Calculated properties

In2TeSe, sheet, +2% biaxial strain in its plane; PW91 (remark: doubtful); valence band maximum below the vacuum level: 5.46 eV
NiAgAl$_2$ (space group #166); EAM (force field) (remark: doubtful: it relaxed to a cell whose proportions differ from the given one's by over 8%); min. optical phonon freq. at Γ (imag. as negative): 57.81 cm-1
NaLiSiH$_6$ (space group #216), -0.5% uniaxial strain along [111]; PET-OMAD-S (machine-learned potential) (remark: without LO-TO splitting); highest-frequency Γ mode without LO–TO splitting: 1868 cm-1
B$_3$AlN$_2$P$_2$ (space group #156); PBE; ΔE$_f$: -0.55 eV per atom
GaSe, free-standing 2D crystal; PBEsol; electron affinity: 3.78 eV
rock-salt AgF (space group Fm-3m); PBE+D3 (remark: doubtful); DOS near E$_F$ (about ±0.2 eV): 0.163 states/eV per atom
ordered WGe$_{0.6}$Si$_{1.4}$ (space group #42), +0.75% biaxial strain in the (001) plane; PBE; DOS near E$_F$ (about ±0.4 eV): 0.175 states/eV per atom; strain-induced change in total energy: 2.180 meV/atom; mean in-plane stress (negative in compression): 3.381 GPa
Pb2TiSnO6 (space group P4mm), -1% uniaxial strain along [110]; rVV10; calculated band gap E$_g$: 1.15 eV
Ta$_3$PtSi$_4$ (space group #6), -1% biaxial strain in the (001) plane; PBEsol; atomic volume: 15.0 Å³/atom
InGa$_4$N$_2$Sb$_3$ (space group #160); PET-OMat-S (machine-learned potential); c$_{11}$: 52.09 GPa; c$_{12}$: 57.66 GPa; c$_{13}$: 38.00 GPa; c$_{33}$: 106.3 GPa; c$_{44}$: 19.59 GPa
NbAs (space group #109); PET-MAD-S 1.6 (machine-learned potential); atomic volume: 17.6 Å³/atom; vs experiment: volume 17.39 Å³/atom (diffraction)
Fe$_2$PtNi (space group #65); EAM (force field); modulus of rigidity (Hill average): 49.34 GPa; aggregate Young's modulus Y (VRH): 135.1 GPa; Poisson's ratio from the Hill-averaged bulk and shear moduli: 0.369; longitudinal sound speed in the polycrystalline material: 4.301 km/s; transverse sound velocity v$_t$ of the polycrystalline aggregate: 1.959 km/s; θ$_D$^el: 288.8 K
ordered MoSe$_{1.25}$Te$_{0.75}$ (space group #156); PBE+D3(BJ); ρ: 7.539 g/cm^3; nearest-neighbor distance averaged over all atoms: 2.580 angstrom; a-axis lattice constant: 3.358 angstrom; c-axis lattice parameter: 26.19 angstrom; mean bond length between the Mo site and its 6 nearest neighbours: 2.601 angstrom
ordered CdS$_{0.5}$Te$_{0.5}$ (space group #8); PBEsol; atomic volume: 24.1 Å³/atom
Ba$_2$NdSbO$_6$ (space group #148), -2.4% uniaxial strain along [0001]; PBE; net magnetization: 0.30 μ_B/atom
W3MoSe6Te2 (space group P3m1), +1.5% biaxial strain in the (0001) plane; PBE+D3(BJ); a-axis lattice constant: 3.383 angstrom; c-axis lattice parameter: 25.89 angstrom; ρ: 8.907 g/cm^3; nearest-neighbor distance averaged over all atoms: 2.578 angstrom; minimum distance from W to its nearest neighbors: 2.548 angstrom; maximum distance from W to its first-shell neighbors: 2.715 angstrom
TbRhSi$_3$ (space group #107); PBE; a-axis lattice constant: 4.176 angstrom; c-axis lattice parameter: 9.824 angstrom; ρ: 6.708 g/cm^3; nearest-neighbor distance averaged over all atoms: 2.492 angstrom; minimum distance from Si to its nearest neighbors: 2.339 angstrom; maximum distance from Si to its first-shell neighbors: 2.556 angstrom
PtIn$_2$ (space group #225); PBEsol; min. optical phonon freq. at Γ (imag. as negative): 139.2 cm-1
Na2CaOF2 (space group P4/mmm), +0.5% uniaxial strain along [001]; revPBE+D3(BJ); atomic volume: 17.0 Å³/atom
AuAsSn$_2$O$_6$ (space group #25); MACE-MPA-0 (machine-learned potential); atomic volume: 13.7 Å³/atom
CaB$_2$PtO$_6$ (space group #148); PET-OMat-S (machine-learned potential); min. optical phonon freq. at Γ (imag. as negative): 170.7 cm-1
CaF2-type AuIn$_2$; PBEsol; DOS near E$_F$ (about ±0.2 eV): 0.345 states/eV per atom; ⟨v$_F$⟩: 11.47 10⁵ m/s
BaSr$_2$Ti$_3$O$_9$ (space group #123); HSE06; calculated band gap E$_g$: 3.23 eV
Zn$_6$GaAl$_3$O$_{12}$ (space group #8), -1% biaxial strain in the (001) plane; mBJ; calculated smallest direct gap: 3.169 eV